DFT results

## orthorhombic Mo2RuCu [Cmmm, #65]
DFT-HSE06 results
formation energy: 0.21 eV per atom

## tetragonal Ba2MgF6 [I4/mmm, #139]
DFT-PBEsol results
remark: doubtful
hole mass (harmonic mean over directions): 2.350 m_e

## orthorhombic Na2BeS2 [Ibam, #72]
HISS results
calculated band gap: 5.22 eV

## orthorhombic Cs2AuCl [Cmcm, #63], (001) biaxial strain, ε = +2.4%
DFT-PBEsol results
volume: 41.3 Å³ per atom

## cubic Sc2GeSe4 [Fd-3m, #227]
DFT-PBEsol results
formation energy: -1.23 eV per atom

## tetragonal Na2HgSe2 [I4/mmm, #139], (001) biaxial strain, ε = -1.6%
DFT-r2SCAN results
remark: without LO-TO splitting
highest zone-center phonon frequency: 257 cm⁻¹

## Heusler ScCo2Sn, (001) biaxial strain, ε = -1.5%
r2SCAN+rVV10 results
density of states within about 0.2 eV of the Fermi level: 0.384 states/eV per atom
mean Fermi velocity: 4.512 10⁵ m/s
spin polarisation near the Fermi level: 41.07 %
largest spin moment on one atom: 0.852 μB
energy relative to the unstrained cell: 5.306 meV/atom
mean in-plane stress, positive in tension: -4.003 GPa
measured: unstrained ScCo2Sn (Fm-3m): ordered moment = 0.55 μB (for Co, magnetization at 5 K)

## SiC [P3m1], +1.5% uniaxial strain along [11-20]
non-SCC DFTB (tight binding) results
lowest optical phonon at the zone centre (negative if imaginary): 169.8 cm⁻¹

## tetragonal Hf2RhGa [P4/mmm, #123]
DFT-PBEsol results
lowest optical phonon at the zone centre (negative if imaginary): 87.42 cm⁻¹

## monoclinic BaPbCu4O6 [C2/m, #12]
SevenNet-0 (machine-learned potential) results
bulk modulus: 88 GPa

## cubic ZrTaNb2 [Fm-3m, #225]
DFT-HSE06 results
remark: doubtful: it includes the strain energy of another functional's geometry
formation energy: 0.12 eV per atom

## tetragonal W5Mo4 [I4/mmm, #139], at 5 gigapascals
DFT-r2SCAN results
change in volume: -1.606 %

## ScZrGa [I4mm]
DFT-PBEsol results
formation energy: -0.42 eV per atom

## orthorhombic BaAsF [Cmcm, #63], (001) biaxial strain, ε = +1%
DFT-r2SCAN results
lattice constant a: 4.557 Å
lattice constant b: 14.89 Å
lattice constant c: 4.316 Å
density: 5.244 g/cm³
mean distance to the nearest neighbour: 2.600 Å
shortest distance from F to its first shell of neighbours: 2.657 Å

## Mg3Zn2S2SeTe2 [Cm]
LDA+U results
mean electron effective mass: 0.16 electron masses

## monoclinic ordered MgTe0.5S0.5 [Cm, #8]
DFT-HSE06 results
volume: 27.7 Å³ per atom

## tetragonal Na3Au2Br [P4/mmm, #123]
MACE-MPA-0 (machine-learned potential) results
elastic constant C44: 8.45 GPa
Poisson's ratio (Hill average): 0.290
longitudinal speed of sound in a polycrystal: 2.449 km/s
transverse speed of sound in a polycrystal: 1.332 km/s
elastic Debye temperature: 154.6 K

## HfB [Cmcm]
rSCAN results
volume: 12.8 Å³ per atom

## orthorhombic Sr3AsP [Pmmn, #59]
DFT-HSE06 results
density: 3.790 g/cm³
mean distance to the nearest neighbour: 3.048 Å
lattice constant a: 4.458 Å
lattice constant b: 7.650 Å
lattice constant c: 9.475 Å
mean distance from the P site to its 8 nearest neighbours: 3.366 Å

## rhombohedral VRuCoSi3 [R3m, #160], (0001) biaxial strain, ε = +2%
DFT-PBEsol results
remark: doubtful: two programs disagree under PBEsol
density of states within about 0.2 eV of the Fermi level: 1.027 states/eV per atom
energy relative to the unstrained cell: 9.349 meV/atom
mean in-plane stress, positive in tension: 2.443 GPa

## rhombohedral Pb3Zn2S2Se3 [R3m, #160]
DFT-HSE06 results
calculated smallest direct gap: 1.246 eV
hole mass (harmonic mean over directions): 0.520 m_e

## trigonal AuSnBi [P3m1, #156]
PET-OMat-S (machine-learned potential) results
remark: without LO-TO splitting
highest zone-center phonon frequency: 125 cm⁻¹

## tetragonal Mg5PdZn [P4/mmm, #123]
DFT-PBEsol results
density of states within about 0.2 eV of the Fermi level: 0.375 states/eV per atom
shear modulus (Hill average): 28.34 GPa
Young's modulus (Hill average): 71.89 GPa
elastic constant C11: 97.31 GPa
elastic constant C12: 21.79 GPa
elastic constant C13: 40.99 GPa

## triclinic YZr4O9 [P1, #1], at 10 gigapascals
vdW-DF-C09 results
calculated band gap: 0.00 eV

## tetragonal MgLi2SiTe4 [I-42m, #121], +1% uniaxial deformation along [100]
r2SCAN+SOC results
volume: 30.5 Å³ per atom

## monoclinic SnGeSi [C2/m, #12], (100) biaxial strain, ε = -1.6%
DFT-PBEsol results
density of states within about 0.2 eV of the Fermi level: 0.047 states/eV per atom
energy relative to the unstrained cell: 5.659 meV/atom
mean in-plane stress, positive in tension: -2.252 GPa

## ZnInGaSe2STe [P1]
DFT-HSE06 results
calculated band gap: 2.06 eV

## tetragonal LaIr2Al2B [P4/mmm, #123]
MACE-MPA-0 (machine-learned potential) results
bulk modulus: 132 GPa

## monoclinic Pd2Cl5F3 [Cm, #8]
DFT-HSE06 results
calculated band gap: 1.52 eV

## orthorhombic ReIr5 [Cmmm, #65], (001) biaxial strain, ε = -1.5%
DFT-HSE06 results
lowest optical phonon at the zone centre (negative if imaginary): 102.1 cm⁻¹

## EuZn2GaSi [I4mm]
DFT-HSE06 results
formation energy: -0.40 eV per atom

## tetragonal YCoSi [P4/nmm, #129]
DFT-r2SCAN results
net magnetic moment: 0.08 μB per atom